DFT results

PET-OMat-S (machine-learned potential) gives Pb2Zn2S3Se [P3m1] a formation energy from the elements of -0.52 eV/atom.

PBEsol gives BiGeIn [Cm, No. 8] an a-axis lattice constant of 5.054 Å, a b-axis lattice constant of 4.880 Å, a c of 6.521 Å, a crystal density of 8.802 g/cm3, a mean nearest-neighbor separation of 3.038 Å and an angle β between the conventional lattice vectors a and c of 111.6 °.

PBEsol+DMFT gives Rh [P63/mmc] (-2% biaxial strain in the (0001) plane) a largest persistent d-electron local moment in the paramagnet of 0.137 Bohr magnetons, an instantaneous d-shell moment (maximum over sites) of 1.324 Bohr magnetons and a mass enhancement factor of 1.221.

Measurements on CdGa2Se4 (thiogallate, I-4) find a smallest direct gap of 2.32 eV (300 K, allowed transition, optical). r2SCAN50 predicts that CdGa2Se4 (cadmium gallium selenide) [P-42m, No. 111] has a calculated minimum direct band gap of 4.491 eV.

PBEsol predicts that HgMg4Te6Zn [P3m1, No. 156] has a calculated minimum direct band gap of 0.691 eV.

r2SCAN predicts that Cu2HgSe4Si [I-42m, No. 121] has a minimum optical phonon frequency ω_min at the Γ point (imaginary modes negative) of 35.06 1/cm.

optPBE-vdW gives F6HgNa3 [R3, No. 146] (remark: doubtful: the average over energy may be far from the value at the Fermi level itself, and can even change the other way) a DOS within ~0.2 eV of EF of 1.038 states/eV per atom.

SOGGA11 predicts that ordered Zn0.5Hg0.5Se [P3m1, No. 156] has a C13 of 23.70 GPa, a C33 of 65.85 GPa, a C44 of 17.24 GPa, a Poisson's ratio (Voigt–Reuss–Hill average) of 0.307, a longitudinal wave speed cL in a polycrystal of 3.166 km s⁻¹ and a shear sound speed (polycrystalline) of 1.670 km s⁻¹.

rev-vdW-DF2 predicts that Hf3Se2 [I4/mmm, No. 139] (remark: without LO-TO splitting) has an ω_max(Γ) of 191 1/cm.

SOGGA11 gives HfPt3Sc2 [Immm, No. 71] a volume of 19.0 Å³/atom.

LDA predicts that Pb3Ge5 [Pmm2] (remark: without LO-TO splitting) has an ω_max(Γ) of 249 1/cm.

SevenNet-0 (machine-learned potential) predicts that Al2Au2LaZn [P-3m1, No. 164] has a volume of 20.3 Å³/atom.

PBEsol predicts that GaAl5N5Sb [R3] has a volume of 12.8 Å³/atom.

When unstrained MgGeO3 (Pbca) is measured, the optical gap is 5.68 eV (polycrystal, 295 K, diffuse reflectance). WC gives ilmenite-type MgGeO3 [R-3] (+1% uniaxial strain along [0001], other dimensions held) a calculated minimum direct band gap of 4.085 eV.

evGW@r2SCAN predicts that BrCs2I3Sn [Immm, No. 71] has a calculated minimum direct band gap of 2.217 eV.

WC gives AlVO4 [C2/m] (remark: doubtful) a me* of 2.05 m_0.

LDA gives ordered Mg0.75Zn0.25Se0.5Te0.5 [Amm2, No. 38] a me* of 0.14 m_0.

PBEsol+DMFT predicts that NiPd4 [Immm, No. 71] (on the lattice of Rh4Ni) has a largest persistent d-electron local moment in the paramagnet of 0.664 Bohr magnetons, an instantaneous d-shell moment (maximum over sites) of 1.055 Bohr magnetons and a mass enhancement factor of 1.640.

SCAN predicts that ordered Ga0.5Al0.5As [P21/m, No. 11] (remark: doubtful: it includes the strain energy of another functional's geometry) has a formation energy from the elements of -0.29 eV/atom.

In experiments on unstrained ZnTe (F-43m), the band gap is 2.3 eV (bulk). DSH gives ZnTe (zinc telluride) (+2.25% biaxial strain in the (111) plane, other dimensions held) a calculated minimum direct band gap of 2.124 eV.

LDA gives K5AuAs2 [R-3m] (remark: doubtful: it includes the strain energy of another functional's geometry) a formation energy from the elements of -0.50 eV/atom.

r2SCAN gives Hf3C2 [R3m] a formation energy from the elements of -0.90 eV/atom.

PET-OMAD-S (machine-learned potential) gives HfPd2Si2 [I4/mmm, No. 139] a minimum optical phonon frequency ω_min at the Γ point (imaginary modes negative) of 100.0 1/cm.

r2SCAN gives CMoN2Nb3 [Immm, No. 71] a formation energy from the elements of -0.85 eV/atom.